Simulation summary

HSE06 predicts that WVTe4 [P-6m2, #187] (remark: doubtful: it includes the strain energy of another functional's geometry) has an energy of formation of -0.3 eV/atom. r²SCAN predicts that VMo2CrO6 [R3] (at 8 GPa) (remark: without LO-TO splitting) has a top optical phonon of 712 cm-1. When unstrained TiO2 (rutile, P42/mnm) is measured, the highest zone-centre phonon is 826.6 cm⁻¹ (B2g mode, Raman scattering). PBEsol predicts that baddeleyite-type titanium dioxide [P21/c, #14] (+3% biaxial strain in the (001) plane) (remark: without LO-TO splitting) has a top optical phonon of 738 cm-1. TM gives Mn2Pb [P63/mmc, #194] (remark: doubtful: it includes the strain energy of another functional's geometry) an energy of formation of 0.4 eV/atom. MACE-MPA-0 (machine-learned potential) predicts that Ag2TlGaO4 [P-3m1, #164] has an energy of formation of -0.9 eV/atom. HSEsol predicts that TiRhNiCu [Pmmm] has a bulk modulus of 222 GPa. r2SCAN+D3(BJ) predicts that Sn3TeSe5 [P3m1, #156] has a density of states within about 0.2 eV of the Fermi level of 0.120 states/eV per atom. PET-OMAD-S (machine-learned potential) predicts that Sr2IrH5 [I4mm, #107] (+3.6% uniaxial strain along [001]) has a volume of 14 Å³/atom. PBE0 gives Cs2Na2OAt2 [I4/mmm, #139] a bulk modulus of 11 GPa. WC predicts that Al5N2Sb3 [Imm2] has an energy of formation of -0.4 eV/atom. r²SCAN predicts that TiSi2O6 [C2, #5] has a theoretical band gap of 4.8 eV. PBEsol+D3(BJ) gives MgZn2F6 [P-31m] (at 4 GPa) a volume of 11 Å³/atom. LC-ωPBE gives Ga2PBi [P-4m2, #115] a theoretical band gap of 4.1 eV. HSE06 predicts that CuBi2ReO6 [C2/m, #12] has a volume of 14 Å³/atom. HISS predicts that ReNi2 [Cmcm] has a lowest optical phonon at the zone centre (negative if imaginary) of 121.5 cm⁻¹. In experiments on SiC (F-43m), the thermal conductivity is 5 W/(cm K), or 500 W/(m K) (β (cubic, 3C)). r²SCAN predicts that 3C-silicon carbide [F-43m, #216] has a mean lattice thermal conductivity at 300 K of 486.7 W/(m K) and a mean lattice thermal conductivity at 300 K with a single isotope of each element of 567.2 W/(m K). HSE06 gives Na2Ca2PAs [P4mm] an energy of formation of -0.8 eV/atom. r²SCAN gives barium indate [I-42m, #121] a mean electron mass of 0.37 m_e. r²SCAN gives RbPBr6 [C2/m, #12] a hole mass (harmonic mean over directions) of 1.022 m_e, a shear modulus (Hill average) of 3.62 GPa, a Young's modulus (Hill average) of 9.64 GPa, a Poisson's ratio (Hill average) of 0.330 and a longitudinal speed of sound in a polycrystal of 2.001 km/s. optB88-vdW predicts that Ti4W [I4/m, #87] has an energy of formation of 0.0 eV/atom. r²SCAN gives titanium digermanide [I4/mmm, #139] a density of states within about 0.2 eV of the Fermi level of 0.880 states/eV per atom and a mean Fermi velocity of 4.585 10⁵ m/s. r²SCAN gives K2NaSbO4 [I-4, #82] (remark: doubtful) a hole mass (harmonic mean over directions) of 7.709 m_e. r2SCAN+D3(BJ) predicts that WSTe [R3m, #160] (-0.5% biaxial strain in the (0001) plane) has a strain normal to the (0001) plane of 0.289 %. When unstrained SiS2 (I-42d) is measured, the volume is 21.34 Å³/atom (diffraction). PBEsol+D3(BJ) predicts that CdI2-type silicon disulfide (+0.5% uniaxial strain along [11-20]) has a volume of 17 Å³/atom.